{"formula": "HfZr2TiO8", "sg": "I-42m", "case": "-3% biaxial (110) strain at constant perpendicular cell length", "xc": "MACE-MPA-0 (machine-learned potential)", "lowest optical phonon frequency at Γ (imaginary shown as negative) [cm^-1]": 81.94}
{"formula": "TiAl", "sg": "P-6m2", "xc": "optB86b-vdW", "DOS near EF (about ±0.2 eV) [states/eV per atom]": 1.227, "average Fermi velocity [10⁵ m/s]": 2.947}
{"formula": "cubic Ba2BiTaO6", "case": "ε_[001] = -2%, uniaxial", "xc": "DFT (PBEsol)", "calculated band-gap energy [eV]": 2.52, "experimental value": "Ba2BiTaO6 (R-3): band gap 3.2 eV (film, 40 nm, optical absorption)"}
{"formula": "Ba3BAsO3", "sg": "P63/mmc", "xc": "DFT (PBE)", "conduction-band effective mass [m0]": 0.89}
{"formula": "VTiSi2", "sg": "P21/m", "xc": "DFT (PBE)", "density [g cm⁻³]": 4.578, "average nearest-neighbor distance [Å]": 2.451, "cell length a [Å]": 4.903, "b [Å]": 3.643, "c [Å]": 6.295, "β (conventional cell) [degrees]": 91.41}
{"formula": "θ-Al2O3", "sg": "C2/m", "case": "ε_[010] = +0.8%, uniaxial", "xc": "DFT-LDA", "direction-averaged hole mass mh (harmonic mean) [m0]": 4.088, "total energy per atom referenced to zero strain [meV per atom]": 0.589, "uniaxial stress (tension positive) [GPa]": 2.817}
{"formula": "CsLuHf2O6", "sg": "Pmm2", "xc": "RPBE", "remark": "doubtful: it includes the strain energy of another functional's geometry", "ΔHf [eV/atom]": -2.84}
{"formula": "CsRbMnCl4", "sg": "I4mm", "case": "ferromagnetic (001) planes stacked antiferromagnetically", "xc": "DFT (PBE)", "cell length a [Å]": 5.159, "c [Å]": 16.72, "density [g cm⁻³]": 3.099, "average nearest-neighbor distance [Å]": 2.799}
{"formula": "Hf3Ta2NbC6", "sg": "C2/m", "xc": "PET-MAD-S 1.6 (machine-learned potential)", "ΔHf [eV/atom]": -0.95}
{"formula": "Mn2Sb2Fe2O9", "sg": "P21/c", "xc": "PBE+U", "cell volume per atom [Å³ per atom]": 14.2}
{"formula": "Pb2GaSbO6", "sg": "P4/mmm", "xc": "DFT-LDA", "elastic modulus C33 [GPa]": 285.3, "elastic modulus C44 [GPa]": 93.64, "Poisson's ratio (Voigt–Reuss–Hill average)": 0.257, "longitudinal wave velocity of the polycrystalline aggregate [km s⁻¹]": 5.706, "vt (polycrystal) [km s⁻¹]": 3.265, "Debye temperature ΘD from the average sound velocity [K]": 467.1}
{"formula": "PbHg4Se5", "sg": "I4/mmm", "case": "pressure: 3 GPa", "xc": "DFT (PBE)", "cell volume per atom [Å³ per atom]": 24.3}
{"formula": "CoRu2Si6", "sg": "Immm", "xc": "DFT (PBE)", "cell volume per atom [Å³ per atom]": 14.2}
{"formula": "HfTa3O8", "sg": "C2/m", "xc": "DFT (PBEsol)", "DOS near EF (about ±0.4 eV) [states/eV per atom]": 0.430}
{"formula": "PbAl2TiO6", "sg": "P-3m1", "xc": "DFT (PBE)", "magnetic moment per atom [Bohr magnetons per atom]": 0.02}
{"formula": "BaSrMn2O6", "sg": "P-6m2", "case": "+1.2% uniaxial strain along [1-100]", "xc": "r2SCAN meta-GGA", "remark": "not the ground state", "cell length a [Å]": 5.633, "c [Å]": 4.857, "density [g cm⁻³]": 5.405, "average nearest-neighbor distance [Å]": 2.079, "minimum distance from Mn to its nearest neighbors [Å]": 1.900, "distance from manganese to the furthest atom in its first coordination sphere [Å]": 1.904}
{"formula": "NaBiS2", "sg": "R-3m", "xc": "PBE+D3(BJ)", "cell volume per atom [Å³ per atom]": 23.6}
{"formula": "Cr2MoO9", "sg": "Cmmm", "xc": "DFT (PBEsol)", "density [g cm⁻³]": 3.586, "average nearest-neighbor distance [Å]": 1.802, "cell length a [Å]": 6.948, "b [Å]": 12.50, "c [Å]": 3.669, "average nearest-neighbor distance at the 6-coordinate Cr site [Å]": 1.802}
{"formula": "MgCu2-type BaPd2", "xc": "DFT (PBEsol)", "remark": "doubtful", "DOS near EF (about ±0.2 eV) [states/eV per atom]": 0.234}
{"formula": "HfZr2NbO8", "sg": "I-4", "case": "ε_[001] = -2%, uniaxial", "xc": "MACE-MPA-0 (machine-learned potential)", "cell volume per atom [Å³ per atom]": 11.4}
{"formula": "rocksalt InN", "xc": "DFT-LDA", "longitudinal wave velocity of the polycrystalline aggregate [km s⁻¹]": 6.230, "vt (polycrystal) [km s⁻¹]": 3.564, "Debye temperature ΘD from the average sound velocity [K]": 509.4, "experimental value": "InN (P63mc): Debye temperature 660 K (calorimetric, fit over narrow temperature range, heat capacity Debye fit)"}
{"formula": "NiAs-type CoAs", "xc": "r²SCAN+rVV10", "remark": "doubtful: it includes the strain energy of another functional's geometry", "ΔHf [eV/atom]": -0.21, "experimental value": "CoAs (CoP type, Pnma): formation enthalpy -13.6 kcal/mol (298 K)"}
{"formula": "CdZnW2O8", "sg": "P2", "case": "shear strain of +3% between the [001] and [010] directions", "xc": "DFT (PBEsol)", "total energy per atom referenced to zero strain [meV per atom]": 1.980, "stress in shear [GPa]": 1.795}
{"formula": "Sn2STe", "sg": "Pm", "case": "on the lattice of Ge2STe", "xc": "DFT (PBEsol)", "average nearest-neighbor distance [Å]": 2.751, "average first-shell bond length around the Sn site [Å]": 2.739}